According to vdW-DF2, neutral Ag(i) in AgNiSr3 in P-1 (30-atom cell) has a density of states within about 0.4 eV of the Fermi level of 0.821 states/eV per atom.

According to r²SCAN, a (010) slab of KRbSe5 in Cm (21.0 Å film) has a calculated band gap of 1.04 eV.

According to PBEsol, Fe(Ag) in Ag2HgSe4Sn in Pmn21 (1 in 8) (remark: doubtful: the moment doesn't fit the electron count, so bands are partly filled on this k-mesh) has a net spin moment of the cell of 3.25 μB and a largest spin moment on one atom of 2.869 μB.

At the HSE06 level, a (100) slab of Cr2MnO8Te in Cmmm (9.5 Å film) (remark: not the ground state; doubtful) shows an electron affinity of 5.48 eV.

According to SCAN, Sn substituting for Sb in SrBeSbH in P3m1 (1 in 9) has a net spin moment of the cell of 0.993 μB and a largest spin moment on one atom of 0.363 μB.

At the r2SCAN+D3(BJ) level, Te(Se) (site 2 of 3) in Mo2S3Se3W in P3m1 (1 in 12) shows a lattice constant a of 3.241 Å, a lattice constant c of 19.16 Å, a mean distance from the doped site to its 3 nearest neighbours of 2.686 Å and a change in volume per atom of 1.132 %.

At the GAM level, the (010) surface of Hf5ZrRu6 in Cmmm (20.5 Å film) shows a density of states within about 0.2 eV of the Fermi level of 0.393 states/eV per atom.

At the PBEsol level, neutral v(C) in C2PSeTi4 in P-6m2 (32-atom cell, from the pure elements) shows a defect formation energy of 2.53 eV.

According to PBEsol, Cu7Ni5 in P3m1 has an energy of formation of 0.02 eV per atom.

At the LAK level, MgO5TiZr in C2/m (remark: doubtful: it includes the strain energy of another functional's geometry) shows an energy of formation of -3.44 eV per atom.

In experiments on bulk CdSnO3 (Pnma), the optical gap is 3.0 eV (at an unstated temperature). According to PBEsol+D3, a (11-20) slab of CdSnO3 (cadmium metastannate) in R3c (11.1 Å film) has a calculated band gap of 0.70 eV.

At the PBEsol level, Tc(Re) in Ba2LiN4Re in P21/m (1 in 4) shows a calculated widest gap near the Fermi level of 1.749 eV and a calculated gap between filled and empty levels of 1.749 eV.